Simulation summary

Formula & Space group & Theory & Remark & Result & expt. \\
\hline
CuAlTe2 & I-42d & HSE06 & - & theoretical least direct gap 2.20 eV & band gap = 2.06 eV \\
ZrTeS & P21/m & HSE06 & - & theoretical least direct gap 0.64 eV & - \\
Ca$_4$O$_5$Sr & C2/m, No. 12 & HSE06 & - & theoretical least direct gap 5.48 eV & - \\
wurtz-stannite Ag$_2$CdGeS$_4$ & - & HSE06 & - & theoretical least direct gap 1.76 eV; theoretical band gap with spin-orbit coupling 1.75 eV & Ag2CdGeS4 (orthorhombic, Pna2_1, Pna21): band gap = 2.32 eV; Ag2CdGeS4 (Pna21): band gap = 2.32 eV (UV/vis/NIR diffuse reflectance) \\
AlF$_4$Li & P2$_1$/c, No. 14 & HSE06 & - & theoretical least direct gap 10.28 eV & - \\
Ba2HfO4 & I4/mmm & HSE06 & - & theoretical least direct gap 5.07 eV; theoretical band gap with spin-orbit coupling 4.85 eV; density 7.36 g/cm³; energy above competing phases -11 meV/atom & - \\
CdBe4Te5 & I-4 & HSE06 & - & theoretical least direct gap 3.32 eV & - \\
Ca3Ga2P4 & C2/c & HSE06 & - & theoretical least direct gap 1.79 eV; theoretical band gap with spin-orbit coupling 1.68 eV & - \\
Al$_2$GeN$_4$Zn & I$\bar{4}$2m, No. 121 & HSE06 & - & theoretical least direct gap 4.25 eV; density 4.75 g/cm³; energy above competing phases 13 meV/atom & - \\
NaO$_6$SrWY & F$\bar{4}$3m, No. 216 & HSE06 & - & theoretical least direct gap 3.98 eV; theoretical band gap with spin-orbit coupling 3.87 eV & - \\
Ge$_2$N$_6$Sr$_5$ & C2/c, No. 15 & HSE06 & - & theoretical least direct gap 2.68 eV; theoretical band gap with spin-orbit coupling 2.56 eV & - \\
Sr2Ta2O7 & Fd-3m & HSE06 & - & theoretical least direct gap 3.08 eV; theoretical band gap with spin-orbit coupling 3.02 eV & Sr2Ta2O7 (Cmcm): band gap = 4.6 eV \\
In3AsS2 & Pmma & r2SCANh & - & theoretical least direct gap 1.31 eV; theoretical band gap with spin-orbit coupling 1.30 eV; density 4.64 g/cm³ & - \\
LaP$_2$Se$_6$Tl & P2$_1$/c, No. 14 & HSE06 & - & theoretical least direct gap 2.80 eV & - \\
Ra2Y2O5 & Pbam & HSE06 & - & theoretical least direct gap 4.40 eV; theoretical band gap with spin-orbit coupling 4.06 eV & - \\
Ag$_2$Se$_4$SiSr & I$\bar{4}$2m, No. 121 & HSE06 & - & theoretical least direct gap 1.77 eV; theoretical band gap with spin-orbit coupling 0.94 eV; density 5.30 g/cm³; energy above competing phases -5 meV/atom & - \\
GaNaO$_4$Si & Pna2$_1$, No. 33 & r²SCAN & - & theoretical least direct gap 4.75 eV & - \\
O$_6$Pt$_3$Sr & Cmmm, No. 65 & HSE06 & - & theoretical least direct gap 0.95 eV & - \\
NdRbSe$_2$ & R$\bar{3}$m, No. 166 & HSE06 & 4f levels left out & theoretical least direct gap 3.26 eV; theoretical band gap with spin-orbit coupling 2.50 eV & - \\
F$_8$Mg$_3$Na$_2$ & C2/m, No. 12 & HSE06 & - & theoretical least direct gap 9.30 eV & - \\
GePbS$_2$ & R3m, No. 160 & HSE06 & - & theoretical least direct gap 0.66 eV; theoretical band gap with spin-orbit coupling 0.46 eV & - \\
Ge$_2$Na$_2$O$_7$Zr & P$\bar{1}$, No. 2 & HSE06 & - & theoretical least direct gap 5.68 eV & - \\
AgZnInS3 & Cm & HSE06 & - & theoretical least direct gap 1.55 eV; theoretical band gap with spin-orbit coupling 1.53 eV & - \\
Al$_2$BaO$_7$Sb$_2$ & R32, No. 155 & HSE06 & - & theoretical least direct gap 4.71 eV; theoretical band gap with spin-orbit coupling 4.37 eV & - \\
Ag$_2$GeHgSSe$_3$ & Cm, No. 8 & HSE06 & - & theoretical least direct gap 0.83 eV; theoretical band gap with spin-orbit coupling 0.80 eV & - \\
InLuO$_3$ & Ibca, No. 73 & HSE06 & - & theoretical least direct gap 3.65 eV; theoretical band gap with spin-orbit coupling 3.64 eV; density 8.26 g/cm³; energy above competing phases 35 meV/atom & InLuO3 (P63cm): density = 8.3 g/cm³ \\
Sr2PaF11 & Ibam & HSE06 & - & theoretical least direct gap 3.85 eV & - \\
CuGaGeTe$_4$ & I$\bar{4}$, No. 82 & HSE06 & - & theoretical least direct gap 1.26 eV; theoretical band gap with spin-orbit coupling 0.53 eV & - \\
Ca$_4$N$_4$Ti & P$\bar{1}$, No. 2 & r2SCANh & - & theoretical least direct gap 2.67 eV; density 3.12 g/cm³; energy above competing phases -52 meV/atom & - \\
perovskite LuNdO$_3$ & - & HSE06 & 4f levels left out & theoretical least direct gap 6.16 eV; theoretical band gap with spin-orbit coupling 6.02 eV & - \\
CaGeMgO$_4$ & Pnma, No. 62 & HSE06 & - & theoretical least direct gap 5.53 eV & - \\
CuAu-ordered CuInS$_2$ & - & HSE06 & - & theoretical least direct gap 1.15 eV & CuInS2 (chalcopyrite, I-42d): band gap = 1.54 eV \\